With DFT-r2SCAN, we obtain for Nb3W [Pm-3n] a calculated bandgap of 0.00 eV.
With DFT-PBE, we obtain for Pr2Co3Si5 [Ibam] a heat of formation of -0.69 eV atom⁻¹.
Calculations on Li4MgOsO6 [C2] with DFT-r2SCAN yield an atomic volume of 8.9 Å³/atom.
With DFT-r2SCAN, we obtain for MgBe4O5 [Cmc21] a K_0 of 198 GPa.
Calculations on RbBaBr3 [Pnma] with DFT-r2SCAN yield an atomic volume of 38.2 Å³/atom.
Calculations on BaSrIrH5 [P-4m2] with DFT-HSE06 yield a calculated bandgap of 1.02 eV.
With DFT-HSE06, we obtain for Na2SiSe3 [P-1] a calculated E_g (direct) of 3.19 eV.
With DFT-r2SCAN, we obtain for Na2AgInF7 [Imma] a calculated E_g (direct) of 0.78 eV.
Calculations on thorium heptaphosphide [P212121] with DFT-r2SCAN yield a density of 4.90 g/cc, an atomisation energy per atom of 4.16 eV atom⁻¹ and a total DOS at the Fermi energy of 0.11 per eV per atom.
Calculations on Zn2Mo3O8 [R3m] with r2SCAN+D4 yield a magnetic moment of 0.00 μ_B/atom.
With r2SCAN+rVV10, we obtain for Cs2SbBr2Cl4 [P4/mmm] a heat of formation of -1.57 eV atom⁻¹.
Calculations on Cs3LiGe4 [Cmcm] with DFT-r2SCAN yield an atomic volume of 37.9 Å³/atom.
Calculations on sodium nickel dioxide [C2/c] with r2SCAN+U (remark: the magnetic order is undecided) yield a max. atomic moment of 1.02 μ_B, a magnetic polarization J of 0.30 T and an energetic preference for ferromagnetism over the lowest-lying alternative ordering of 0.5 meV per magnetic atom. Measurements on NaNiO2 (monoclinic Jahn-Teller distorted layered structure, C2/m) find an ordered moment of 1 μB (powder, for Ni, neutron diffraction).
With r2SCAN+rVV10, we obtain for HgAu2TeS [P31] a heat of formation of -0.06 eV atom⁻¹.
Calculations on LuMnZrF9 [P3m1] with DFT-r2SCAN yield a magnetic moment of 0.42 μ_B/atom.
With r2SCAN+rVV10, we obtain for Rb2ReI6 [Fm-3m] a magnetic moment of 0.00 μ_B/atom.